Simulation summary

* monoclinic CuMnO₂: r²SCAN+U Cu-site V_zz -8.41 ×10²¹ V/m², Cu-site field-gradient asymmetry parameter 0.21, magnitude of e²qQ/h at the Cu site 44.7 MHz, maximum copper nuclear quadrupole resonance (NQR) frequency 22.5 MHz, Mn-site V_zz 2.45 ×10²¹ V/m², Mn-site field-gradient asymmetry parameter 0.28; vs experiment: field gradient asymmetry = 0.2 (for Cu, at 80 K, by nuclear magnetic and quadrupole resonance, on a powder), NQR frequency = 27.2 MHz (for Cu, for ⁶³Cu, at 80 K, by nuclear quadrupole resonance, on a powder)
* rhombohedral Sc₂SbP (R3̄m, rhombohedral): r²SCAN Sc-site V_zz -0.01 ×10²¹ V/m², Sb-site V_zz -4.14 ×10²¹ V/m², Sb-site field-gradient asymmetry parameter 0.00, magnitude of e²qQ/h at the Sb site 54.3 MHz, maximum antimony nuclear quadrupole resonance (NQR) frequency 16.3 MHz, P-site V_zz -0.37 ×10²¹ V/m²
* tetragonal Y₂MgIn₉ (P4/mmm, tetragonal): r²SCAN Y-site V_zz 0.29 ×10²¹ V/m², Y-site field-gradient asymmetry parameter 0.00, Mg-site V_zz 0.19 ×10²¹ V/m², Mg-site field-gradient asymmetry parameter 0.00, magnitude of e²qQ/h at the Mg site 0.936 MHz, maximum magnesium nuclear quadrupole resonance (NQR) frequency 0.281 MHz
* orthorhombic Tb₂TiO₅: r²SCAN Ti-site V_zz -4.81 ×10²¹ V/m², Ti-site field-gradient asymmetry parameter 0.01, magnitude of e²qQ/h at the Ti site 28.7 MHz, maximum titanium nuclear quadrupole resonance (NQR) frequency 6.15 MHz
* orthorhombic CuMg₁₄CoO₁₆ (Pmmm, orthorhombic): r²SCAN+U Cu-site V_zz -18.7 ×10²¹ V/m², Cu-site field-gradient asymmetry parameter 0.89, magnitude of e²qQ/h at the Cu site 99.5 MHz, maximum copper nuclear quadrupole resonance (NQR) frequency 55.9 MHz, Co-site V_zz 10.2 ×10²¹ V/m², Co-site field-gradient asymmetry parameter 0.39
* tetragonal KNaGdNbO₅ (P4/nmm, tetragonal): r²SCAN Nb-site V_zz 9.26 ×10²¹ V/m², Nb-site field-gradient asymmetry parameter 0.00, magnitude of e²qQ/h at the Nb site 71.7 MHz, maximum niobium nuclear quadrupole resonance (NQR) frequency 11.9 MHz
* trigonal RbTlThBr₆ (P3̄1c, trigonal): r²SCAN+rVV10 Th-site V_zz 4.02 ×10²¹ V/m², Th-site field-gradient asymmetry parameter 0.00, magnitude of e²qQ/h at the Th site 302 MHz, maximum thorium nuclear quadrupole resonance (NQR) frequency 90.6 MHz, Br-site V_zz 8.39 ×10²¹ V/m², Br-site field-gradient asymmetry parameter 0.58
* triclinic MgTiZn₃ (P1̄, triclinic): r²SCAN Mg-site V_zz 0.72 ×10²¹ V/m², Mg-site field-gradient asymmetry parameter 0.49, magnitude of e²qQ/h at the Mg site 3.44 MHz, maximum magnesium nuclear quadrupole resonance (NQR) frequency 0.991 MHz, Ti-site V_zz -1.89 ×10²¹ V/m², Ti-site field-gradient asymmetry parameter 0.56
* Ni3Sn-type La₃Al: r²SCAN La-site V_zz -7.40 ×10²¹ V/m², La-site field-gradient asymmetry parameter 0.93, magnitude of e²qQ/h at the La site 36.9 MHz, maximum lanthanum nuclear quadrupole resonance (NQR) frequency 7.17 MHz, Al-site V_zz -0.68 ×10²¹ V/m², Al-site field-gradient asymmetry parameter 0.00
* monoclinic HgGa₂Br₈ (C2/m, monoclinic): r²SCAN+rVV10 Ga-site V_zz -3.96 ×10²¹ V/m², Ga-site field-gradient asymmetry parameter 0.81, magnitude of e²qQ/h at the Ga site 16.4 MHz, maximum gallium nuclear quadrupole resonance (NQR) frequency 9.05 MHz
* monoclinic C₇H₅BiMoO₂ (C2/c, monoclinic): r²SCAN+rVV10 Mo-site V_zz 13.9 ×10²¹ V/m², Mo-site field-gradient asymmetry parameter 0.31, magnitude of e²qQ/h at the Mo site 7.37 MHz, maximum molybdenum nuclear quadrupole resonance (NQR) frequency 2.17 MHz, Bi-site V_zz 55.4 ×10²¹ V/m², Bi-site field-gradient asymmetry parameter 0.88
* tetragonal sodium bismuth tungstate (I4̄, tetragonal): r²SCAN Na-site V_zz -0.33 ×10²¹ V/m², Na-site field-gradient asymmetry parameter 0.00, magnitude of e²qQ/h at the Na site 0.819 MHz, maximum sodium nuclear quadrupole resonance (NQR) frequency 0.410 MHz, Bi-site V_zz -2.00 ×10²¹ V/m², Bi-site field-gradient asymmetry parameter 0.00